tetragonal SiS2 in I-42d, no. 122; revTPSS; calculated VBM–CBM gap 3.3 eV
NbAlO4 in F-43m, no. 216; B3PW91; calculated direct band gap 7.251 eV
Al2Mn in P4/mmm, no. 123; hybrid DFT (HSE06); electronic density of states near the Fermi level (within about 0.4 eV) 0.345 states/eV per atom; spin polarization near the Fermi level -17.29 %; maximum local spin moment 3.587 Bohr magnetons
MoLuO4Cl in P-1, no. 2; PET-MAD-S 1.6 (machine-learned potential); cell volume per atom 17 Å^3/atom
rock-salt CaO in Fm-3m, +4.5% shear strain between [110] and [001]; LMBJ; calculated direct band gap 5.676 eV; vs observed: unstrained CaO (Fm-3m): smallest direct gap = 7.08 eV (assigned to Γ though others put the least direct gap at X, at an unstated temperature)
Ag2HgSiO4 in I-42m; N12; cell volume per atom 14 Å^3/atom
Cu2Pt3Ni3Co4 in I4/mmm, no. 139; r2SCAN+rVV10; electronic density of states near the Fermi level (within about 0.4 eV) 0.773 states/eV per atom; spin polarization near the Fermi level -59.23 %; maximum local spin moment 2.074 Bohr magnetons; energy of mixing ΔE_mix (reference states: Co2Pt3Cu and Co2Ni3Cu, both in space group P4/mmm) -18.09 meV/atom
Ni2CaP2 in I4/mmm, no. 139; DFT (PBEsol); density ρ 5.264 g cm⁻³; mean nearest-neighbor separation 2.399 Å; unit cell dimension a 3.865 Å; unit-cell parameter c 9.266 Å; average distance from the Ca site to its 16 nearest neighbors 2.991 Å; vs observed: a = 3.916, c = 9.363 Å
Al4Ir2MoNb in P-4m2, no. 115; DFT (PBEsol); electronic density of states near the Fermi level (within about 0.2 eV) 0.647 states/eV per atom; G_H 55.21 GPa; isotropic Young's modulus in the Voigt–Reuss–Hill (VRH) scheme 147.8 GPa; c11 163.5 GPa; c12 137.5 GPa; c13 133.7 GPa
Ni4Ru3Co in P4/mmm, no. 123; DFT (PBEsol); transverse sound velocity v_t of the polycrystalline aggregate 3.411 km/s; elastic Debye temperature θ_D 501.3 K
BeZn4SeTe4 in Imm2, +0.75% biaxial strain in the (001) plane; DFT (r2SCAN); minimum optical phonon frequency ω_min at the Γ point (imaginary modes negative) 48.65 1/cm; mean high-frequency relative permittivity 7.437; n_∞ (orientational average) 2.727
beta-Ti3Au in Pm-3n; HSE12s+SOC; calculated VBM–CBM gap 0.0 eV; vs observed: band gap = 0 eV (A15, a metal, no gap)
Ba2ScSnO6 in Fm-3m; DFT (r2SCAN); cell volume per atom 14 Å^3/atom
NiIr in Pmmn, no. 59; DFT (PBEsol); electrical resistivity at 300 K 11 micro-ohm cm
γ-Nb4N3 in I4/mmm, no. 139; optB88-vdW; electronic density of states near the Fermi level (within about 0.2 eV) 0.413 states/eV per atom
Ga4B2As3Sb3 in P3m1, no. 156, (0001)-plane biaxial strain: +1%; rSCAN; cell volume per atom 23 Å^3/atom
AlInSc2N4 in Cmmm, no. 65, (100)-plane biaxial strain: -1%; DFT (PBEsol); cell volume per atom 11 Å^3/atom
TiLuSi in P4/nmm, no. 129; r2SCAN+SOC; cell volume per atom 19 Å^3/atom
Sn2AuCu2Ag in I4mm, no. 107, strained +3.6% in shear between [110] and [001]; DFT (r2SCAN); mean nearest-neighbor separation 2.696 Å; shortest Ag–X distance (X in the first shell) 2.652 Å
CuGePS in R3m, no. 160; hybrid DFT (HSE06); ΔE_f -0.3 eV per atom
MoKCs2BrF5 in I4mm, no. 107, biaxially strained by +3% in the (001) plane, cell otherwise fixed; DFT (PBEsol); minimum optical phonon frequency ω_min at the Γ point (imaginary modes negative) 49.76 1/cm
Be3Cd5Se4Te4 in R3m, no. 160; DFT (PBEsol); ΔE_f -0.4 eV per atom
marcasite-type IrN2; PBEsol+SOC; electronic density of states near the Fermi level (within about 0.2 eV) 0.367 states/eV per atom
Hg2AsI2 in P-1, no. 2; PET-OMat-S+D3(BJ) (machine-learned potential); cell volume per atom 33 Å^3/atom